Simulation summary

1. ordered Ba0.5Sr0.5TiO3 (I4mm): r2SCAN cell volume per atom 12.5 Å^3/atom
2. AlB3N2P2 (Imm2): PBE cell volume per atom 14.4 Å^3/atom
3. ordered Si0.125Ge0.875 (P-43m): PET-OMat-S (machine-learned potential) cell volume per atom 23.4 Å^3/atom
4. nickel tin antimonide NiSnSb2 (R3m): PBEsol cell volume per atom 27.6 Å^3/atom
5. yttrium scandium tantalum oxide YScTa2O8 (P2): SevenNet-0+D3(BJ) (machine-learned potential) cell volume per atom 12.3 Å^3/atom
6. B20 nickel monosilicide (P2_13): SevenNet-l3i5 (machine-learned potential) cell volume per atom 11.5 Å^3/atom [experimental value: NiSi (Pnma): volume = 12.09 Å³/atom (diffraction)]
7. ordered In0.5Ga0.5Se (P-3m1): MACE-MPA-0+D3(BJ) (machine-learned potential) cell volume per atom 27.6 Å^3/atom
8. ordered Na0.5Li1.5CrO4 (C2/m): PBEsol cell volume per atom 11.5 Å^3/atom